DFT results

hafnium niobium nitride Hf4NbN4 (I4/m), (001)-oriented surface, 4.5 Å film
functional: r2SCAN+rVV10
density of states within about 0.2 eV of the Fermi level: 0.579 states/eV per atom

intermetallic Ni4Pd2InSn (Amm2)
functional: OFR2
calculated band gap: 0.0 eV

Ga2SSe2 (I41md), neutral native Ga interstitial, 50-atom cell, from the pure elements
functional: DFT (LDA)
remark: doubtful: it includes the strain energy of another functional's geometry
defect formation energy: 1.2 eV

ordered MoS1.75Se0.25 (P3m1), neutral Mo monovacancy (site 4 of 4), 36-atom cell, from the pure elements
functional: r2SCAN+D3(BJ)
defect formation energy: 7.1 eV

famatinite-type Cu3AsSe4, Sb at the Se position, 1 in 16
functional: DFT-r2SCAN
lattice constant a: 5.578 Å
lattice constant c: 11.14 Å
mean distance from the doped site to its 4 nearest neighbours: 2.550 Å
change in volume per atom: 1.158 %

HfSnPtSe6, neutral Hf-on-Sn antisite in a sheet, 36-atom cell
functional: DFT-HSE06
ionization energy: 6.2 eV

haradaite (SrVSi2O7), P at the O position (site 4 of 4), 1 in 28
functional: r2SCAN+rVV10
remark: doubtful: it includes the strain energy of another functional's geometry
substitution energy: 6.9 eV

ilmenite-type MgGeO3 (R-3)
functional: DD-r2SCANH
calculated widest gap near the Fermi level: 7.606 eV
calculated gap between filled and empty levels: 7.606 eV
experiment: MgGeO3 (Pbca): optical gap = 5.68 eV (polycrystal, 295 K, diffuse reflectance)